Calculations on tetragonal YBeC4 (I41/amd) with r2SCAN yield an average volume per atom of 11.2 Å^3/atom.
With r2SCAN+U, we obtain for orthorhombic FeVO4 (Imma) an average volume per atom of 10.5 Å^3/atom. Experiment gives FeVO4 (Cmcm) a volume of 11.86 Å³/atom (diffraction).
With r2SCAN+rVV10, we obtain for TaSbIF7 (P21) an average volume per atom of 18.7 Å^3/atom.
With r2SCAN, we obtain for trigonal ScVMoCrC4 (P3m1) (no spin) an average volume per atom of 9.8 Å^3/atom.
Calculations on orthorhombic BiI3 (Cmcm) with PBE yield an average volume per atom of 52.4 Å^3/atom. Experimentally, BiI3 (R-3) has a volume of 42.23 Å³/atom (diffraction).
With r2SCAN, we obtain for cubic NaLi2N (Fm-3m) an average volume per atom of 9.4 Å^3/atom. In the lab, NaLi2N (Cmmm) shows a volume of 13.53 Å³/atom (diffraction).
Calculations on tetragonal K2Cu2ZrS4 (P42/mcm) with PBE yield an average volume per atom of 23.9 Å^3/atom.
Calculations on 1T-VSe2 with r2SCAN+rVV10 yield an average volume per atom of 20.5 Å^3/atom.
Calculations on tetragonal LiTl2CuS2 (P-4m2) with r2SCAN yield an average volume per atom of 21.6 Å^3/atom.
With r2SCAN, we obtain for Tl2Si2S5 (I-4) an average volume per atom of 30.5 Å^3/atom.
Calculations on valentinite (Sb2O3) with r2SCAN yield an average volume per atom of 17.1 Å^3/atom. In the lab, Sb2O3 (Pccn) shows a volume of 16.50 Å³/atom (diffraction).
Calculations on orthorhombic BaMgS2 (P212121) with r2SCAN yield an average volume per atom of 28.6 Å^3/atom.
With r2SCAN+U, we obtain for CaCrRhO4 (P21/m) an average volume per atom of 12.1 Å^3/atom.
Calculations on trigonal Ba2C2O (P-3m1) with r2SCAN yield an average volume per atom of 21.7 Å^3/atom.
With r2SCAN, we obtain for La4CuCd3 (P4/mmm) an average volume per atom of 28.6 Å^3/atom.
With r2SCAN, we obtain for monoclinic Sr2CuGe2O7 (C2/c) an average volume per atom of 14.1 Å^3/atom.